Within HSE06@PBE, the (010) surface plane of Ge2N2O (space group Cmc2_1) (film thickness 5.8 Å) is found to have a calculated minimum direct energy gap of 2.765 eV.
Within PBEsol, a neutral N vacancy in HfZrN2 (space group P-6m2) (36-atom cell, from the pure elements) is found to have a ΔE_f of 3.65 eV.
Within LDA, ordered Hf0.75Ti0.25N (space group Pm-3m) is found to have an incompressibility of 302 GPa.
The (010) surface plane of TaTiGe2 (space group Amm2) (film thickness 6.0 Å) was studied in PBE, where its density of states within about 0.2 eV of the Fermi energy equals 0.882 states/eV per atom.
The (11-20) surface of PdPtSbI (space group P3m1) (8.5 Å film) was studied in r2SCAN+SOC, where its density of states within about 0.2 eV of the Fermi energy equals 0.396 states/eV per atom.
Within rVV10, neutral molybdenum on the tellurium site (Mo_Te) (next to 3 Mo) in Mo3WSe4Te4 (space group Imm2) (24-atom simulation cell) (remark: doubtful) is found to have a total spin magnetic moment of the cell of 0.220 μB and a largest atomic spin magnetic moment of 0.094 μB.
When CrSiTe3 (R-3) is measured, the ordered moment is 2.8 μB (rhombohedral van der Waals layered, single crystal, for Cr, 2 K, isothermal magnetization). Within LDA, CrSiTe3 (chromium silicon telluride) (space group R-3) is found to have a largest atomic spin magnetic moment of 3.448 μB.
ordered Sn0.2Si0.8C (space group Cm) was studied in PBE, where its calculated energy gap equals 1.04 eV.